| Compound | Space group | System | measured | Theory | Volume [Å³ per atom] |
|---|---|---|---|---|---|
| Ge1 O4 Ti1 | I-4m2, no. 119 | biaxially strained by -1.2% in the (110) plane | - | SG4 | 10.9 |
| SiP | P-3m1 | +2% biaxial strain in the (0001) plane | unstrained SiP (Cmc21): volume 20.64 Å³/atom (293 K, diffraction) | r²SCAN+rVV10 | 21.1 |
| antiperovskite La<sub>3</sub>InO | Pm-3m, no. 221 | [110] axis strained uniaxially by +2.25% | - | PBEsol | 25.4 |
| Mg2SSe | P-4m2 | - | - | PBEsol | 24.3 |
| Al2 As5 In3 | R3m, no. 160 | [0001] axis strained uniaxially by +1.5% | - | HSE06 | 26.4 |
| PdNiCuGa | I-4m2 | - | - | r2SCAN | 12.6 |
| K2MgGeSe3S | Cm | - | - | vdW-DF2 | 28.6 |
| Ge1 Pb1 Si6 | Cm, no. 8 | - | - | SG4 | 22.1 |
| Sr<sub>3</sub>N<sub>2</sub> (strontium nitride) | C2/m, no. 12 | - | - | r2SCAN | 21.3 |
| Be1 Hg4 Se1 Te4 | R3m, no. 160 | - | - | r²SCAN+D3(BJ)-ATM | 31.2 |
| Cd3Sc3As3SeS2 | Cm | - | - | HSE06 | 27.5 |
| NbMnIrNi | Pmmm | - | - | r²SCAN+rVV10 | 13.7 |
| As1 In4 P2 Sb1 | P-42m, no. 111 | - | - | LDA | 27.3 |
| Cd4 Mg1 Se5 | R3m, no. 160 | - | - | PET-MAD-S 1.6 (machine-learned potential) | 28.3 |
| Hf2 Rh1 Zr1 | P4/mmm, no. 123 | [110] axis strained uniaxially by -0.8% | - | HSEsol+SOC | 19.2 |
| Ge2 Mg1 Pd1 Y1 | I-4m2, no. 119 | - | - | r²SCAN+SOC | 18.8 |